Calculated properties

Fe2CoNi (110) surface in P4/mmm, no. 123, 8.2 Å film
functional: PBE
surface energy per unit area: 1.9 J m⁻²

BN (boron nitride) in P-6m2, no. 187, two-dimensional structure, 1 layer
functional: HSE06
calculated minimum direct band gap: 6.105 eV
lab value: BN (hexagonal (layered), P63/mmc): smallest direct gap = 6.42 eV (film, 300 K, photocurrent excitation spectroscopy)

VCrCl6 in R3, no. 146, two-dimensional structure, 1 layer
functional: PBE
calculated band-gap energy: 0.0 eV

GeSiCSn in P3m1, Bi substituting for Sn, 1 in 9
functional: LDA
D(E) averaged from about 0.4 eV below to about 0.4 eV above EF: 0.120 states/eV per atom

HfZr5N6 in P2/m, no. 10
functional: PBE
D(E) averaged from about 0.4 eV below to about 0.4 eV above EF: 0.315 states/eV per atom

ZrTiNbN3 (010) surface in Imm2, no. 44, 6.6 Å film
functional: r2SCAN
⟨dNN⟩: 2.122 angstrom
slab thickness d between the centres of the outermost atoms: 4.619 angstrom
shortest interatomic distance: 2.013 angstrom

CdZrCSe in P3m1, no. 156, point defect Ta_Zr, 1 in 9
functional: r2SCAN
cell spin magnetic moment: 1 μ_B
largest atomic spin magnetic moment: 0.134 μ_B

Al4Zr2C5 in R-3m, no. 166, point defect Cd_Al (site 2 of 2), 8.33% Cd
functional: LDA
D(E) averaged from about 0.4 eV below to about 0.4 eV above EF: 0.189 states/eV per atom